When a (11-21) slab of hexagonal Ca-Ni-Al compound CaNi3Al2 [No. 191] (spin polarization neglected) is calculated with r2SCAN, the work function is 4.0 eV. As measured, LaFeSi (P4/nmm) has a work function of 3.2 eV (powder). We ran r2SCAN on the (001) surface of LaFeSi [P4/nmm] and found that its work function is 2.1 eV. When a (001) slab of B19 WIr is calculated with r2SCAN, the work function is 5.1 eV. Experiment gives Cd (P63/mmc) a work function of 4.22 eV (relatively uncertain, contact potential difference). We ran r²SCAN+rVV10 on a (111) slab of fcc Cd and found that its work function is 4.0 eV. We ran r2SCAN on a (201) slab of B20 RhSn and found that its work function is 4.5 eV. When a (0001) slab of hexagonal Sc2NbAlB8 (scandium niobium aluminum boride) [No. 191] is calculated with r2SCAN, the work function is 4.5 eV. When a (001) slab of tetragonal AgCu2GeTe4 [No. 121] is calculated with r²SCAN+rVV10, the work function is 5.3 eV. We ran r2SCAN on the (100) surface of ScCo [Pm-3m] (no spin) and found that its work function is 3.8 eV.